Simulation summary

According to PET-OMat-S (machine-learned potential), Hf$_{3}$VCN$_{3}$ [I4mm] (remark: not the ground state) has an atomic volume of 11.4 Å³/atom.
At the HSE06 level, intermetallic AgMg$_{5}$ [P$\bar{6}$2m] shows an atomic volume of 21.0 Å³/atom.
According to SCAN, Mg$_{3}$PI$_{3}$ [Pm] has an atomic volume of 34.3 Å³/atom.
At the PET-OMat-S (machine-learned potential) level, ordered In$_{0.8}$Ga$_{0.2}$P$_{0.2}$As$_{0.8}$ [R3m] ((0001) in-plane biaxial strain of +3%) shows an atomic volume of 29.1 Å³/atom.
According to r²SCAN, intermetallic Sc$_{3}$MgIn$_{2}$ [P4/mmm] has an atomic volume of 22.4 Å³/atom.
At the sX-LDA level, ordered Zr$_{0.5}$Ti$_{0.5}$PtSi [P$\bar{4}$m2] ((001) in-plane biaxial strain of -1.5%) shows an atomic volume of 17.0 Å³/atom.
According to PBEsol, RaAlInTe$_{4}$ (radium aluminum indium telluride) [I222] (under uniaxial strain of +2.4% in the [100] direction) has an atomic volume of 36.9 Å³/atom.
According to BEEF-vdW, Hf$_{2}$Si$_{3}$C$_{5}$ [I$\bar{4}$m2] has an atomic volume of 12.6 Å³/atom.
According to PBEsol, Au2ZnGeTe4 [I-4] has an atomic volume of 29.3 Å³/atom.
According to PET-MAD-S 1.6 (machine-learned potential), RaAuSeF [P4/nmm] has an atomic volume of 24.3 Å³/atom.
According to HSE06, ordered Rb$_{0.5}$K$_{0.5}$O [C2/c] (under uniaxial strain of +0.75% in the [001] direction) has an atomic volume of 20.9 Å³/atom.
At the HSE06 level, MgIn2Ru3Ir3Sn3 [Imm2] shows an atomic volume of 16.1 Å³/atom.
At the r2SCAN+rVV10 level, Sr$_{2}$NbSnO$_{6}$ (strontium niobium tin oxide) [I4/m] shows an atomic volume of 13.3 Å³/atom.
At the PET-MAD-S 1.6 (machine-learned potential) level, Ta3P5 [Cmcm] (+1.5% biaxial strain in the (010) plane) shows an atomic volume of 19.2 Å³/atom.
According to PET-MAD-S 1.6 (machine-learned potential), Sr$_{4}$Ir$_{4}$CdInSi$_{2}$ [I4mm] has an atomic volume of 24.7 Å³/atom.
According to HSE06, VPdAl2 [P4/mmm, No. 123] has an atomic volume of 14.1 Å³/atom.
At the HSE03+SOC level, intermetallic HfCuAg$_{3}$Zn [R3m] shows an atomic volume of 17.3 Å³/atom.
According to HSE06, Heusler HfRh$_{2}$Al has an atomic volume of 15.3 Å³/atom.
According to GFN1-xTB (tight binding), AlAs (aluminium arsenide) [P4$_{2}$/mnm] has an atomic volume of 23.0 Å³/atom. In the lab, AlAs (F-43m) shows a volume of 22.67 Å³/atom (diffraction).
At the rVV10 level, Ta$_{2}$AgF$_{12}$ (tantalum silver fluoride) [P$\bar{1}$] shows an atomic volume of 14.7 Å³/atom. Experimentally, it has a volume of 14.84 Å³/atom (diffraction).
According to r²SCAN, Au2S [Pn-3m] (+1.6% uniaxial strain along [111]) has an atomic volume of 24.5 Å³/atom. In the lab, unstrained Au2S (Pn-3m) shows a volume of 21.09 Å³/atom (diffraction).
According to PET-MAD-S 1.6 (machine-learned potential), NaYSeTe [R3m] has an atomic volume of 28.4 Å³/atom.
At the r²SCAN level, SrBi2ZrO6 [R3] (at 8 GPa) shows an atomic volume of 14.5 Å³/atom.
At the LDA level, monoclinic arsenic(III) selenide [P2$_{1}$/c] (under uniaxial strain of -1% in the [001] direction) (remark: doubtful: it relaxed to a cell whose proportions differ from the given one's by over 8%) shows an atomic volume of 22.9 Å³/atom. As measured, unstrained As2Se3 (P21/c) has a volume of 25.93 Å³/atom (diffraction).